First-principles data

Task: estimate the r²SCAN+D3 result for pentahydrite (MgSO4·5H2O).
Answer: formation energy -1.39 eV per atom

Task: estimate the r²SCAN+rVV10 result for CsAuBr2 (cesium gold bromide) (space group I4/mcm).
Answer: density 5.54 g/cm³, energy above competing phases 67 meV/atom and cohesive energy 2.98 eV/atom

Task: estimate the G₀W₀@r²SCAN result for potassium calcium chloride (KCaCl3) (space group R3c).
Answer: least direct gap by G0W0 from r2SCAN 8.64 eV and excess of the least direct gap over the band gap by G0W0 from r2SCAN 0.00 eV

Q: What does DFT-r2SCAN give for NaMnGe2O6 (space group C2/c) (element: Na)?
A: The energy above rivals once emptied of Na is 123 meV per atom.

Task: estimate the DFT-PBE result for intermetallic CeMg2Cd3Zn (space group Fmm2).
Answer: density 6.22 g/cm³, energy above competing phases 28 meV/atom, cohesive energy 1.70 eV/atom and states at Fermi level 1.13 per eV per atom

Task: estimate the r²SCAN+rVV10 result for K2TeI6 (space group Fm-3m).
Answer: density 4.18 g/cm³, energy above competing phases 41 meV/atom and cohesive energy 2.25 eV/atom

Q: What does DFT-r2SCAN give for MoFe2Co2Be18 (space group Fd-3m)?
A: The theoretical band gap is 0.00 eV.

Q: What does DFT-PBE give for LiCuMn2O8(O2) (space group P1)?
A: The density is 1.94 g/cm³, the energy above competing phases is 1 meV/atom and the cohesive energy is 4.25 eV/atom.

Task: estimate the DFT-r2SCAN result for La2CrO6 (space group Ccce).
Answer: density 5.39 g/cm³, energy above competing phases 18 meV/atom and cohesive energy 6.17 eV/atom

Task: estimate the DFT-PBE result for Tl2Cd3Te4 (thallium cadmium telluride) (space group Ibam).
Answer: volume 36.3 Å³ per atom

Q: What does r²SCAN+U+rVV10 give for PbMnO(BO3) (space group Pnma)?
A: The density is 6.58 g/cm³ and the energy above competing phases is -29 meV/atom.

Task: estimate the DFT-r2SCAN result for LaRh3Ge2 (lanthanum rhodium germanide) (space group Cccm) (spin-restricted).
Answer: density 9.40 g/cm³, cohesive energy 5.56 eV/atom and states at Fermi level 0.20 per eV per atom

Measurements on BiCdO2I (alloy, I4/mmm) find a band gap of 2.52 eV (nanostructure, optical absorption edge).
Task: estimate the r²SCAN+rVV10 result for BiCdO2I (space group I4mm).
Answer: theoretical least direct gap 2.39 eV

Task: estimate the DFT-r2SCAN result for BiHf2TaO8 (space group P2).
Answer: net magnetic moment 0.00 μB per atom

Q: What does DFT (LDA) give for TaSCl3 (space group P-1) (compare: mixture)?
A: The volume in LDA is 23.47 Å³ per atom and the formation energy in LDA is -1.371 eV per atom.

Q: What does DFT-r2SCAN give for MgBeSiO4 (space group I-4)?
A: The formation energy is -3.00 eV per atom.

Task: estimate the r²SCAN+rVV10 result for PdSiBr7 (space group P-1).
Answer: energy above competing phases 29 meV/atom

Q: What does DFT-r2SCAN give for CoNi2 (space group Pnma)?
A: The net magnetic moment is 1.11 μB per atom.

Q: What does DFT-PBE give for Ti2VSi6 (titanium vanadium silicide) (space group C222)?
A: The volume is 13.7 Å³ per atom.

Task: estimate the DFT-PBE result for Li2MnGe (lithium manganese germanide) (space group Fm-3m).
Answer: formation energy 0.00 eV per atom

Q: What does DFT-PBE give for Sr2ErRuO6 double perovskite?
A: The formation energy is -2.47 eV per atom.

Task: estimate the DFT-r2SCAN result for natalyite (NaVSi2O6).
Answer: formation energy -2.83 eV per atom

Task: estimate the LDA against the same mixture result for KBe4SbO7 (space group P63mc) (compare: mixture).
Answer: energy in LDA above the mixture of its competing phases -32 meV per atom

Task: estimate the r²SCAN+rVV10 result for magnesium thioaluminate (MgAl2S4) (space group R3m).
Answer: density 2.45 g/cm³, energy above competing phases 181 meV/atom and cohesive energy 4.32 eV/atom

Task: estimate the DFT-r2SCAN result for Mn2TlAsTe (space group Cmcm).
Answer: largest atomic moment 4.01 μB, magnetisation 0.00 T and lead of parallel spins over the best other order -395 meV per magnetic atom

Task: estimate the r²SCAN+U result for Fe2ScOsO8 (iron scandium osmium oxide) (space group Cmmm).
Answer: volume 11.0 Å³ per atom

Task: estimate the DFT-HSE06 result for Mg2ZrI6 (magnesium zirconium iodide) (space group P3m1).
Answer: theoretical least direct gap 1.21 eV

Task: estimate the r²SCAN+rVV10 result for (SCl2)(POCl3) (space group P-1).
Answer: formation energy -0.87 eV per atom

Task: estimate the DFT-r2SCAN result for HfCoH6 (hafnium cobalt hydride) (space group C2/m).
Answer: largest atomic moment 0.93 μB, magnetisation 0.00 T and lead of parallel spins over the best other order -24 meV per magnetic atom

Task: estimate the DFT-r2SCAN result for CsCuZrSe3 (cesium copper zirconium selenide) (space group Cmcm).
Answer: theoretical band gap 0.53 eV

Q: What does DFT-r2SCAN give for Ca(OH)2·H2O (space group Pm)?
A: The net magnetic moment is 0.00 μB per atom.

Task: estimate the DFT-r2SCAN result for CsScMo2O8 (space group P-3m1).
Answer: theoretical least direct gap 4.13 eV